Within DFT (PBE), zinc blende SiSn (ε_[111] = -1%, uniaxial) is found to have a mean atomic volume of 28 Å³ per atom.

Within DFT (PBEsol), C$_{2}$Ge$_{5}$Si (space group R3m) (+2% (0001) biaxial strain) is found to have a mean atomic volume of 17 Å³ per atom.

RuSi (space group R$\bar{3}$m) was studied in PW91, where its mean atomic volume equals 13 Å³ per atom.

fluorite-type Ga$_{2}$Pt (space group Fm$\bar{3}$m) was studied in DFT (PBEsol), where its mean atomic volume equals 17 Å³ per atom. In the lab, it shows a volume of 17.21 Å³/atom (diffraction).